Calculated properties

- YRe₂SiC (Cmcm, #63), -2% biaxial strain in the (001) plane: GGA-PBE mean atomic volume 15.3 Å³ per atom
- CoFe (Amm2, #38), -2.4% biaxial strain in the (100) plane: EAM (force field) mean atomic volume 11.0 Å³ per atom; vs observed: unstrained CoFe (Pm-3m): volume = 11.66 Å³/atom (diffraction)
- double perovskite LiBa₂ReO₆ (Fm3̄m, #225): MACE-MPA-0 (machine-learned potential) mean atomic volume 14.0 Å³ per atom
- ordered W₀.₂₅Mo₀.₇₅N (P3m1, #156), P3m1 order with 6% unlike pairs: PET-OMat-S (machine-learned potential) mean atomic volume 10.1 Å³ per atom
- ordered ZnSi₀.₂₅Ge₀.₇₅N₂ (P1, #1): GGA-PBE mean atomic volume 12.0 Å³ per atom
- Cs₂SnPbBr₃Cl₃ (Pmmm, #47): MACE-MPA-0 (machine-learned potential) mean atomic volume 39.7 Å³ per atom
- K₂WAgBr₆ (Fm3̄m, #225), at 4 GPa: vdW-DF-C09 mean atomic volume 26.8 Å³ per atom
- CaCd2As2 (P-3m1): PBE+D3 mean atomic volume 23.8 Å³ per atom; vs observed: volume = 23.99 Å³/atom (diffraction)
- MnCo (R-3m), +2% uniaxial strain along [11-20]: MEAM (force field) mean atomic volume 11.6 Å³ per atom
- HS (P6₃mc, #186): r²SCAN+rVV10 mean atomic volume 13.2 Å³ per atom
- InN: GGA-PBE mean atomic volume 16.0 Å³ per atom; vs observed: volume = 15.39 Å³/atom (diffraction)
- Rb₃NbO₈ (I4̄2m, #121): SevenNet-0 (machine-learned potential) mean atomic volume 18.0 Å³ per atom